Computed values

N1 Tc3 in P$\bar{3}$m1 / r²SCAN / ΔH$_{f}$: -0.2 eV/atom
As1 Er2 O12 Tl1 W2 in C2/c / PBE0 / ΔH$_{f}$: -2.4 eV/atom
B2 O7 Si2 in Pmn2$_{1}$ / r²SCAN / ΔH$_{f}$: -2.7 eV/atom
Al1 Mg1 P3 Si1 in C222$_{1}$ / r²SCAN / ΔH$_{f}$: -0.6 eV/atom
B1 Sc2 Se1 Si1 in P$\bar{6}$m2 / r²SCAN / ΔH$_{f}$: -1.1 eV/atom
sodium ferrite (NaFeO$_{2}$) in Pna2$_{1}$ / r²SCAN+U / ΔH$_{f}$: -1.8 eV/atom [experiment: formation enthalpy = -698.3 kJ/mol (orthorhombic, 298 K)]
CaGa2Te4 in R-3m / HSE06+D3 / ΔH$_{f}$: -0.7 eV/atom
calcium pyrovanadate (Ca$_{2}$V$_{2}$O$_{7}$) in Pnma / r²SCAN+U / ΔH$_{f}$: -2.9 eV/atom [experiment: Ca2V2O7 (P-1): formation enthalpy = -3083 kJ/mol (298 K, Kubaschewski's thermochemical tables)]
H2 N1 Sc2 in P$\bar{3}$m1 / r²SCAN / ΔH$_{f}$: -1.3 eV/atom
Ag1 Si1 Te3 in P$\bar{3}$1m / r²SCAN+D4 / ΔH$_{f}$: 0.0 eV/atom
Ge3 Sn1 Te4 in R3m / r²SCAN+rVV10 / ΔH$_{f}$: -0.1 eV/atom
Ca2 Ni1 O6 Sb1 in P$\bar{1}$ / r²SCAN+U / ΔH$_{f}$: -2.2 eV/atom
Al2 Be2 O5 in C222$_{1}$ / r²SCAN / ΔH$_{f}$: -3.0 eV/atom
Ca1 Li1 Sn1 in P6$_{3}$/mmc / PBEsol / ΔH$_{f}$: -0.6 eV/atom
B4 Er1 W1 in Pbam / r²SCAN / ΔH$_{f}$: -0.7 eV/atom
Cd1 O4 Sc2 in Pnma / r²SCAN / ΔH$_{f}$: -3.1 eV/atom
Ga1 Ge1 Ir1 in P4mm / PBEsol / ΔH$_{f}$: -0.3 eV/atom
C5 Ti4 V1 in I4/m / r²SCAN / ΔH$_{f}$: -0.9 eV/atom
Pr4 Sb8 Sn3 in C2/m, without spin polarization / r²SCAN / ΔH$_{f}$: -0.8 eV/atom
As1 Au1 C4 Si3 in P3m1 / r²SCAN / ΔH$_{f}$: 0.0 eV/atom
La5W2O12 in C2/m / r²SCAN+U / ΔH$_{f}$: -3.3 eV/atom
NiAs-type manganese(II) oxide / r²SCAN+U / ΔH$_{f}$: -1.9 eV/atom [experiment: MnO (Fm-3m): formation enthalpy = -385.2 kJ/mol (powder, tabulated thermochemical value)]
In3 Pb3 Zn1 in P4/nmm / r²SCAN / ΔH$_{f}$: 0.0 eV/atom
Ge1 Nb6 Pt1 in Pm$\bar{3}$ / r²SCAN / ΔH$_{f}$: -0.4 eV/atom